Simulation summary

[PBEsol] Co2PdPtNi2 (P3m1), +1.6% uniaxial strain along [0001]: average DOS within approximately ±0.2 eV of the Fermi level = 1.182 states/eV per atom, DOS spin polarization near E_F = -70.69 %, highest spin moment of any atom = 1.871 μB, strain energy = 3.067 meV/atom, uniaxial stress σ (positive in tension) = 5.131 GPa
[rev-vdW-DF2] ordered W0.25Mo0.75Te2 (Imm2), (010) biaxial strain, ε_∥ = +3%, ε_⊥ = 0 (remark: doubtful): strain energy = 20.61 meV/atom
[WC] PbTe (P6_3/mmc): ΔE relative to the B1 phase = 144.9 meV/atom
[revPBE+D3(BJ)] wurtzite AlP (P63mc), +2% biaxial strain in the (0001) plane, other dimensions held: frequency of the lowest Γ-point optical mode (negative values denote imaginary frequencies) = 100.2 cm-1, mean high-frequency relative permittivity = 8.068; vs experimental value: unstrained AlP (F-43m): electronic permittivity 7.54
[PBEsol] fcc Cu: V/N = 11 Å3/atom; vs experimental value: volume 11.81 Å³/atom (diffraction)
[PBEsol] ordered Sn0.5Ge0.5 (P6_3mc), uniaxial strain ε = -1.2% along [0001]: V/N = 28 Å3/atom
[GW (G0W0 from PBE)] 2H-CuInO2 (P63/mmc), -1.2% biaxial strain in the (0001) plane: theoretical direct gap E_g,dir = 1.965 eV
[PBE] CrB-type SrSi (Cmcm), +2.4% equibiaxial strain in (100): V/N = 29 Å3/atom; vs experimental value: unstrained SrSi (Cmcm): volume 27.64 Å³/atom (diffraction)